Computed values

r2SCAN run on ZrIn₃ (I4/mmm) finished: volume = 22.3 Å³/atom
HISS run on ordered Na₀.₅Li₀.₅TiS₂ (P2/m), superlattice period 1 + 1 finished: density of states within about 0.4 eV of the Fermi level = 0.383 states/eV per atom
WC run on ordered MnFe₂Sn₀.₅Si₀.₅ (P4/mmm), superlattice period 1 + 1 finished: computed band gap = 0.00 eV
r2SCAN run on L21 TaCo₂Al finished: elastic constant C44 = 147.1 GPa, largest spin moment on one atom = 1.169 μB, Poisson's ratio (Hill average) = 0.262, longitudinal speed of sound in a polycrystal = 6.001 km/s, transverse speed of sound in a polycrystal = 3.407 km/s, elastic Debye temperature = 479.9 K; vs experimental value: ordered moment 0.75 μB (for Co)
r2SCAN run on MgGa₂Se₄ (P-42m) finished: formation energy = -0.92 eV/atom
MACE-MPA-0 (machine-learned potential) run on EuCaMgPAs (Cmc2₁) finished: bulk modulus = 47 GPa
MACE-MPA-0 (machine-learned potential) run on ScTiCuAl₃ (P-6m2), superlattice period 2 + 2 finished: shear modulus (Hill average) = 62.82 GPa, Young's modulus (Hill average) = 152.2 GPa, Poisson's ratio (Hill average) = 0.211, longitudinal speed of sound in a polycrystal = 6.542 km/s, transverse speed of sound in a polycrystal = 3.959 km/s, elastic Debye temperature = 512.9 K
r2SCAN run on Zr₈NiPtGa₂ (P422) finished: lattice constant a = 6.674 Å, lattice constant c = 5.361 Å, density = 7.809 g/cm³, mean distance to the nearest neighbour = 2.758 Å, mean distance from Ga to its 10 nearest neighbours = 2.842 Å